Benchmark for KSbSe2 (P-1)

Volume. Calculations give 28.09 Å³/atom with DFT (LDA), 30.03 Å³/atom with vdW-DF-cx, 37.57 Å³/atom with revPBE, 31.58 Å³/atom with DFT-r2SCAN, 33.79 Å³/atom with DFT-HSE06, 36.04 Å³/atom with B3LYP, 35.42 Å³/atom with vdW-DF2, 33.7 Å³/atom with PBE0, 30.31 Å³/atom with optB86b-vdW, 30.19 Å³/atom with r2SCAN+D3, 30.03 Å³/atom with DFT-PBEsol, 33.52 Å³/atom with AM05, 30.23 Å³/atom with r2SCAN+rVV10 and 34.52 Å³/atom with DFT-PBE. In the lab it is 30.48 Å³/atom (diffraction).